Calculated properties

HSE06 hybrid DFT gives CuSbSe (Pmn21) a density of states within about 0.2 eV of the Fermi level of 0.253 states/eV per atom.

PET-OMat-S+D3(BJ) (machine-learned potential) gives Ga2PAs (R-3m) a volume of 21.8 Å³ per atom.

DFT (PBEsol) predicts that Sr5Ag (P4/mmm) (biaxially strained by +1% in the (100) plane) has a density of states within about 0.2 eV of the Fermi level of 0.965 states/eV per atom, an energy relative to the unstrained cell of 1.205 meV/atom and a mean in-plane stress, positive in tension of 0.406 GPa.

rev-vdW-DF2 gives hexagonal Ta2N (P-31m) (uniaxially strained by +2.4% along [1-100]) a density of states within about 0.2 eV of the Fermi level of 0.366 states/eV per atom.

Experiment gives ZnTe (F-43m) a volume of 28.08 Å³/atom (diffraction). PET-OMAD-S (machine-learned potential) predicts that ZnTe (P63/mmc) has a volume of 27.6 Å³ per atom.

DFT-LDA predicts that NbCoSi (F-43m) has a lowest optical phonon at the zone centre (negative if imaginary) of 298.3 cm⁻¹.

HSE06 hybrid DFT gives MnHg3Se4 (P-43m) (alternating spin-up and spin-down (001) planes) (remark: doubtful: it includes the strain energy of another functional's geometry) an energy relative to the ferromagnetic start of 18.91 meV per Mn atom.

r2SCAN meta-GGA predicts that LiTaO2 (P3m1) (P3m1 atomic arrangement with 38% mixed pairs) has a volume of 10.0 Å³ per atom.

AM05 predicts that higher manganese silicide Mn4Si7 (under uniaxial strain of +1.6% in the [001] direction, other dimensions fixed) has a hole mass (harmonic mean over directions) of 1.953 m_e.

PET-MAD-S 1.6 (machine-learned potential) gives Pb3Hg2S4Te (R3m) (under 6 GPa) a volume of 23.8 Å³ per atom.

HSE06 hybrid DFT predicts that RaO (P63mc) has a transverse speed of sound in a polycrystal of 0.997 km/s and an elastic Debye temperature of 110.5 K.

r2SCAN meta-GGA gives CoNi4 (I4/m) a density of states within about 0.2 eV of the Fermi level of 1.158 states/eV per atom, a spin polarisation near the Fermi level of -76.27 %, a largest spin moment on one atom of 1.995 μB and an orbital moment of the most magnetic element of 0.076 μB.

HSE06 hybrid DFT gives CdNiO2 (Pmmm) (at the lattice parameters of MgNiO2) a mean distance to the nearest neighbour of 2.088 Å and a mean distance from the Cd site to its 6 nearest neighbours of 2.091 Å.

r2SCAN meta-GGA predicts that CsGeBiI6 (P312) has a volume of 51.5 Å³ per atom.

In the lab, unstrained Pd2Si (P-62m) shows a volume of 13.94 Å³/atom (diffraction). r2SCAN+rVV10 gives palladosilicide (Pd2Si) (biaxially strained by +1% in the (10-10) plane) a volume of 14.1 Å³ per atom.

BEEF-vdW predicts that TaCu3 (Pmmn) has a volume of 13.6 Å³ per atom.

sX-LDA gives CaMg2CdTe3Se (Fmm2) (remark: doubtful: it includes the strain energy of another functional's geometry) an energy relative to the Immm order of 22.10 meV/atom.

PBEsol+DMFT predicts that Ta5VSi4 (P4/m) has a largest lasting moment of a d shell in the paramagnet of 0.541 μB, a largest instantaneous moment of a d shell of 1.927 μB and a mass enhancement of the quasiparticles of 1.192.

DFT (PBEsol) predicts that Ag3TaSSe3 (R3m) (biaxially strained by +1% in the (11-20) plane) has a mean electron mass of 0.44 electron masses.

HSE06 hybrid DFT gives BaRu3Ni2 (P6/mmm) a calculated band gap of 0.00 eV.

MS-B86bl gives ZrVS4 (P-3m1) a density of states within about 0.2 eV of the Fermi level of 0.337 states/eV per atom, a spin polarisation near the Fermi level of 91.34 % and a largest spin moment on one atom of 1.327 μB.

HSE06 hybrid DFT gives InGa2Al3P6 (R3) (at the lattice parameters of InGa2Al3As6) a calculated band gap of 1.99 eV.

r2SCAN+D3(BJ) predicts that Mo2SSe3 (P3m1) (biaxially strained by +3% in the (0001) plane) has a lowest optical phonon at the zone centre (negative if imaginary) of 26.19 cm⁻¹.

r2SCAN+SOC gives Pd4Zn3Al (I4/mmm) a density of states within about 0.2 eV of the Fermi level of 0.349 states/eV per atom.